{"compound": "La3AgSiS7", "space_group": "P63", "method": "HSE06", "V/N [Å^3/atom]": 22.9, "measured": "volume 22.67 Å³/atom (293 K, diffraction)"}
{"compound": "Mg5Ni2O8", "space_group": "Immm", "system": "double counting: following, kelvin: 600", "method": "PBEsol+DMFT at 600 K", "DMFT magnetic-ion character of the band-edge states (lesser of the two edge values, 0 if there is no gap or a broad band defines it) [%]": 1}